Calculated properties

CsAlSiO4 (F-43m) by r2SCAN meta-GGA => volume per atom 16.8 Å3/atom; vs measured: CsAlSiO4 (Pna21): volume = 16.22 Å³/atom (diffraction)
cubic perovskite lanthanum gallium oxide by HSE06 hybrid DFT => volume per atom 11.6 Å3/atom; vs measured: LaGaO3 (Pnma): volume = 11.74 Å³/atom (diffraction)
Ru2PtBe (P4mm) by DFT (PBEsol) => volume per atom 12.3 Å3/atom
Sr2PdCuH6 (Fm-3m) by r2SCAN meta-GGA => volume per atom 10.8 Å3/atom
BaInSnP2 (P-3m1) by r2SCAN meta-GGA => volume per atom 28.0 Å3/atom
Yb2O2(CN2) (P-3m1) by r2SCAN meta-GGA => volume per atom 13.2 Å3/atom
Mg6N2Te3 (I4/mmm) by r2SCAN meta-GGA => volume per atom 19.5 Å3/atom
NbVB2 (Amm2) by r2SCAN meta-GGA => volume per atom 10.3 Å3/atom
SrAlGeH (P3m1) by r2SCAN meta-GGA => volume per atom 19.4 Å3/atom
NaCaBN2 (I4mm) by r2SCAN meta-GGA => volume per atom 13.4 Å3/atom
Hf4Al3 (P6/mmm) by r2SCAN meta-GGA => volume per atom 19.1 Å3/atom
Al4Si7P5 (P-4m2) by r2SCAN meta-GGA => volume per atom 20.1 Å3/atom
BeP2O4F4 (C2/c) by r2SCAN meta-GGA => volume per atom 13.2 Å3/atom
YAu5 (F-43m), spin-restricted by r2SCAN meta-GGA => volume per atom 19.4 Å3/atom
VWP2 (P6_3/mmc) by r2SCAN meta-GGA => volume per atom 13.9 Å3/atom
Hg3Tl4Pb3 (P6_3mc) by r2SCAN meta-GGA => volume per atom 29.8 Å3/atom
magnesium thioaluminate (C2/m) by r²SCAN+rVV10 => volume per atom 17.8 Å3/atom; vs measured: MgAl2S4 (Pnma): volume = 19.10 Å³/atom (diffraction)
Rb2PbGeBr6 (Pc) by r2SCAN meta-GGA => volume per atom 35.5 Å3/atom
Fe2NiRh (I4/mmm) by r2SCAN meta-GGA => volume per atom 12.5 Å3/atom
mercury(II) amidochloride (Pmma) by r²SCAN+D3 => volume per atom 15.0 Å3/atom
LaCoGe2 (Cmcm) by r2SCAN meta-GGA => volume per atom 19.2 Å3/atom
Na2Ca2I3Br3 (R32) by r2SCAN meta-GGA => volume per atom 36.4 Å3/atom
silicon diphosphide (Pnnm) by r2SCAN meta-GGA => volume per atom 16.1 Å3/atom; vs measured: SiP2 (Pa-3): volume = 15.36 Å³/atom (diffraction)
Ti2NbH2 (I4/mmm) by r2SCAN meta-GGA => volume per atom 11.2 Å3/atom
K2SbTe3 (P4/nmm) by r²SCAN+rVV10 => volume per atom 37.1 Å3/atom
AlIrS (P2_13) by r2SCAN meta-GGA => volume per atom 16.8 Å3/atom
β-cuprous mercuric iodide (I-42m) by HSE06 hybrid DFT => volume per atom 34.4 Å3/atom; vs measured: volume = 32.45 Å³/atom (diffraction)
Mn2Be3B (P6_3/mmc) by r2SCAN meta-GGA => volume per atom 8.3 Å3/atom
Li2Th(CN2)3 (R32) by DFT (PBEsol) => volume per atom 12.7 Å3/atom
NaNiCuP2 (I-4m2) by r2SCAN meta-GGA => volume per atom 14.1 Å3/atom
cadmium hydroxide bromide (P2_1/c) by r²SCAN+rVV10 => volume per atom 17.7 Å3/atom
YRhH3 (Pm-3m) by r2SCAN meta-GGA => volume per atom 9.7 Å3/atom